## orthorhombic In4PAsSb2 in Amm2, no. 38
AM05 results
enthalpy of formation: -0.13 eV/atom

## trigonal Ga2AlAs3 in P3m1, no. 156, under an applied pressure of 1 GPa
GLLB-SC results
calculated energy gap: 1.53 eV

## orthorhombic MgMoO4 in Cmcm, no. 63
r2SCAN results
transverse acoustic velocity vT in polycrystalline form: 3.375 km/s
θD from the mean sound velocity: 472.8 K

## orthorhombic RbKPdBr4 in Pmmm, no. 47
PET-MAD-S 1.6 (machine-learned potential) results
average volume per atom: 35.8 Å3/atom

## cubic Tl3VSe4 in I-43m, no. 217
r²SCAN+SOC results
enthalpy of formation: -0.61 eV/atom

## tetragonal TaRh in P4/mmm, no. 123
RPA@r²SCAN results
enthalpy of formation: -0.47 eV/atom

## orthorhombic CuCrO2 in Cmcm, no. 63, ε_[100] = -1.5%, uniaxial
LDA results
maximum atom-resolved spin moment: 2.828 μ_B
expt.: CuCrO2 (R-3m): ordered moment 2.8 μB (for Cr, give or take 0.2, the largest moment of an elliptical helix, at 5 K, by neutron diffraction, on a single crystal)

## half-Heusler ZrPdSn
PBEsol results
modulus of rigidity (Hill average): 61.85 GPa
Hill Young's modulus EH: 160.6 GPa
C11: 203.6 GPa
C12: 97.60 GPa
C44: 68.59 GPa

## IrRh2Pt in I4/mmm
PBEsol+DMFT results
largest paramagnetic-state d-shell local moment at long times: 0.130 μ_B
instantaneous d-shell moment (maximum over sites): 1.301 μ_B
quasiparticle mass renormalization: 1.118

## tetragonal Cd2PbS2Te in I-4m2, no. 119
HSE06 results
minimum optical phonon frequency ω_min at the Γ point (imaginary modes negative): 23.09 cm⁻¹

## Ca2ReNi2 in C2/m
r2SCAN results
transverse acoustic velocity vT in polycrystalline form: 2.459 km/s
θD from the mean sound velocity: 306.3 K

## orthorhombic Ti3Ir2NiGa2Al in Amm2, no. 38
LDA results
calculated energy gap: 0.00 eV

## VGeO4 in I-4
HISS results
remark: without LO-TO splitting
highest optical phonon frequency at Γ: 1023 cm⁻¹

## W5MoAl2 in P-4m2
HSE06 results
DOS near EF (about ±0.2 eV): 0.343 states/eV per atom

## tetragonal CaPd3B in P4mm, no. 99
AM05 results
enthalpy of formation: -0.54 eV/atom

## monoclinic TaV3CN in Cm, no. 8
HSE06 results
calculated energy gap: 0.00 eV

## L21 Rh2CuSn
RPA@r²SCAN results
enthalpy of formation: -0.42 eV/atom

## tetragonal BaSrMo2O8 in I-4m2, no. 119
LDA+U results
modulus of rigidity (Hill average): 17.93 GPa
Hill Young's modulus EH: 49.55 GPa
C11: 127.6 GPa
C12: 28.42 GPa
C13: 40.22 GPa
C33: 160.8 GPa

## HfW2C3 in P-3m1, on the lattice of HfNb2C3
AM05 results
DOS near EF (about ±0.2 eV): 0.479 states/eV per atom

## monoclinic Ba4Zn2Sb3P in Cm, no. 8
PBEsol results
bulk modulus B0: 37 GPa

## rhombohedral RuAlCl6 in R-3m, no. 166, ε_[0001] = +1%, uniaxial
r2SCAN results
remark: not the ground state
maximum atom-resolved spin moment: 0.761 μ_B

## tetragonal Hg5S4Se in I4/mmm, no. 139
HSE06 results
enthalpy of formation: -0.03 eV/atom

## Hg2SeTe in P3m1, +2.25% uniaxial strain along [1-100], other dimensions held
r2SCAN results
remark: without LO-TO splitting
highest optical phonon frequency at Γ: 163 cm⁻¹

## tetragonal Ga4PAs2Sb in I-42m, no. 121
PBEsol results
C13: 48.15 GPa
C33: 105.4 GPa
C44: 53.38 GPa
Poisson's ratio (Voigt–Reuss–Hill average): 0.243
estimated Vickers hardness (empirical correlation): 6.309 GPa
aggregate compressional wave velocity VP: 4.875 km/s